{"compound": "In2AlP2Sb", "space_group": "No. 44", "system": "+1% uniaxial strain along [001]", "method": "DFT-PBEsol", "calculated VBM–CBM gap [eV]": 0.25}
{"compound": "MgZnO2", "space_group": "No. 156", "method": "RPBE+U", "calculated VBM–CBM gap [eV]": 2.15, "observed": "Mg0.5Zn0.5O (alloy): band gap 4.5 eV (film)"}
{"compound": "LaCo3B4O12", "space_group": "No. 155", "system": "+1% biaxial strain in the (0001) plane", "method": "DFT-HSE06", "calculated VBM–CBM gap [eV]": 3.80}
{"compound": "BaSrTi2O6", "space_group": "P4/mmm", "system": "+1% uniaxial strain along [001]", "method": "DFT-PBE", "calculated VBM–CBM gap [eV]": 1.77, "observed": "BaSrTi2O6 (alloy, Pm-3m): band gap 3.46 eV (film, optical absorption edge)"}